{"compound": "Ga₂GeTe", "space_group": "I-42d", "method": "HSE06", "calculated minimum direct band gap [eV]": 1.03, "calculated energy gap including spin-orbit interaction [eV]": 0.85}
{"compound": "C₆H₈N₄", "space_group": "P2₁/c", "method": "r²SCAN", "crystal density [g/cm^3]": 1.30, "energy relative to the most stable decomposition products [meV/atom]": 126, "cohesive energy [eV atom⁻¹]": 4.72}
{"compound": "Zn₂HfO₄", "space_group": "P4₁22", "method": "HSE06", "ΔEf [eV atom⁻¹]": -2.37}
{"compound": "(100) LaRh₅Si₂ surface", "space_group": "Immm", "method": "r²SCAN", "surface energy [J m⁻²]": 1.87}
{"compound": "W5InB18", "space_group": "P3m1", "method": "r²SCAN", "ΔEf [eV atom⁻¹]": -0.08}
{"compound": "SrCdSbH", "space_group": "P3m1", "method": "HSE06", "calculated VBM–CBM gap [eV]": 1.75}
{"compound": "ThNi4B", "space_group": "P6/mmm", "method": "r²SCAN", "mean atomic volume [Å³ per atom]": 12.7}
{"compound": "Nd₂Rh₄In₃", "space_group": "C2/m", "method": "r²SCAN", "incompressibility [GPa]": 112}
{"compound": "Ca₄Zr₃TiO₁₂", "space_group": "P-1", "method": "HSE06", "magnetic moment per atom [Bohr magnetons per atom]": 0.00}
{"compound": "(001) Sc₄Te₄Se surface", "space_group": "I4/m", "method": "r²SCAN", "WF [eV]": 3.66}
{"compound": "B4 MgS", "method": "r2SCAN+rVV10", "incompressibility [GPa]": 61, "experiment": "MgS (Fm-3m): bulk modulus = 78.9 GPa (powder, high-pressure equation of state)"}
{"compound": "Ca₃TeO₆", "space_group": "R-3", "method": "derived from HSE06, and from the study of self-trapping (r2SCAN, with the carrier's self-interaction removed), with any spin-orbit correction", "calculated separation of the self-trapped hole level from the CBM (any SOC correction included in the gap) [eV]": 2.90}
{"compound": "CdRe2O8", "space_group": "P-3m1", "method": "r²SCAN", "mean atomic volume [Å³ per atom]": 18.2}
{"compound": "perovskite CaTaO₂N", "method": "r²SCAN", "mean atomic volume [Å³ per atom]": 12.2}
{"compound": "CuCdF₄", "space_group": "I4/mcm", "method": "r2SCAN+U", "mean atomic volume [Å³ per atom]": 12.2, "experiment": "volume = 12.21 Å³/atom (293 K, diffraction)"}
{"compound": "PrIr₂Zn₄", "space_group": "P4₂/mnm", "method": "r²SCAN", "ΔEf [eV atom⁻¹]": -0.44}
{"compound": "InAl15As16S48", "space_group": "Cm", "method": "optB86b-vdW", "magnetic moment per atom [Bohr magnetons per atom]": 0.00}
{"compound": "HgZnTe2", "space_group": "P-4m2", "method": "r²SCAN", "mean atomic volume [Å³ per atom]": 31.8}
{"compound": "CoAl₃", "space_group": "C2/m", "system": "point defect Fᵢ", "method": "r²SCAN", "F binding energy (one added atom) [eV]": 2.58, "change in cell volume induced by one extra fluorine atom [Å^3]": 6.5, "change in total magnetic moment of the cell on adding one F atom [Bohr magnetons]": 0.00}
{"compound": "CuZr2S4", "space_group": "Fd-3m", "method": "r2SCAN+rVV10", "ΔEf [eV atom⁻¹]": -1.55}
{"compound": "Hf₁₅Ge₁₆Bi", "space_group": "Cm", "method": "r²SCAN", "magnetic moment per atom [Bohr magnetons per atom]": 0.00}
{"compound": "Li₂SnSeS₂", "space_group": "Cmc2₁", "method": "HSE06", "calculated minimum direct band gap [eV]": 3.17, "calculated energy gap including spin-orbit interaction [eV]": 3.12, "crystal density [g/cm^3]": 3.26, "energy relative to the most stable decomposition products [meV/atom]": 2}
{"compound": "(102) LiPdCu surface", "space_group": "P4mm", "method": "r²SCAN", "surface energy [J m⁻²]": 1.29}
{"compound": "(101) NaMoN₂ surface", "space_group": "Pbca", "method": "r²SCAN", "surface energy [J m⁻²]": 0.81}
{"compound": "FeSn₂₃Ge₈Te₃₂", "space_group": "Cm", "method": "r2SCAN+rVV10", "magnetic moment per atom [Bohr magnetons per atom]": 0.00}
{"compound": "ScZr₂N₂", "space_group": "Immm", "method": "r²SCAN", "ΔEf [eV atom⁻¹]": -1.60}
{"compound": "Pr₃Si₂S₈I", "space_group": "C2/c", "method": "r2SCAN+rVV10", "ΔEf [eV atom⁻¹]": -1.72}
{"compound": "Sc₂CS", "space_group": "R-3m", "method": "r2SCAN+rVV10", "crystal density [g/cm^3]": 3.67, "energy relative to the most stable decomposition products [meV/atom]": -64, "cohesive energy [eV atom⁻¹]": 6.38}
{"compound": "In₄Te₃", "space_group": "Pnnm", "system": "start: r²SCAN", "method": "GW (G0W0@r2SCAN)", "calculated VBM–CBM gap [eV]": 0.57, "experiment": "band gap = 0.48 eV"}
{"compound": "wurtz-stannite Li₂CdGeS₄", "system": "point defect V_S×", "method": "r2SCAN+rVV10", "change in net magnetic moment per vacancy [Bohr magnetons]": 0.00}
{"compound": "(11-2) Mn₂Ga₂Ge surface", "space_group": "C2/m", "method": "r²SCAN", "surface energy [J m⁻²]": 1.06}
{"compound": "half-Heusler MgPtSb", "method": "r2SCAN+rVV10", "calculated VBM–CBM gap [eV]": 0.00}